We ran DFT-r2SCAN on Ag5In2F12 [C2/m] and found that its cell volume per atom is 15 Å³/atom.
When alpha-NiS [P6<sub>3</sub>/mmc, no. 194] is calculated with DFT-r2SCAN, the cell volume per atom is 14 Å³/atom. Experimentally, NiS (P63/mmc) has a volume of 13.71 Å³/atom (300 K, diffraction).
When Ba<sub>4</sub>GaSbO<sub>8</sub> [Cmmm, no. 65] is calculated with DFT-r2SCAN, the cell volume per atom is 16 Å³/atom.
We ran DFT-r2SCAN on YCu<sub>3</sub>S<sub>3</sub> [R-3, no. 148] and found that its cell volume per atom is 17 Å³/atom.
We ran r²SCAN+rVV10 on Pb<sub>2</sub>Se<sub>5</sub> [P1, no. 1] and found that its cell volume per atom is 28 Å³/atom.
We ran r²SCAN+rVV10 on BiSbTe<sub>2</sub>S [R3m, no. 160] and found that its cell volume per atom is 31 Å³/atom.
When RbScCr2O8 [C2/m] is calculated with DFT-r2SCAN, the cell volume per atom is 17 Å³/atom.
We ran DFT-r2SCAN on Ag6CrSiO8 [I41/amd] and found that its cell volume per atom is 14 Å³/atom.
When NbVO<sub>4</sub> [Cmm2, no. 35] is calculated with r²SCAN+U, the cell volume per atom is 11 Å³/atom.
When Ca<sub>2</sub>H<sub>3</sub>Br [P-3m1, no. 164] is calculated with DFT-r2SCAN, the cell volume per atom is 15 Å³/atom.
When BaP<sub>3</sub> [P2<sub>1</sub>/c, no. 14] is calculated with r²SCAN+rVV10, the cell volume per atom is 25 Å³/atom.
When CuRuF<sub>7</sub> [Imma, no. 74] is calculated with DFT-r2SCAN, the cell volume per atom is 15 Å³/atom.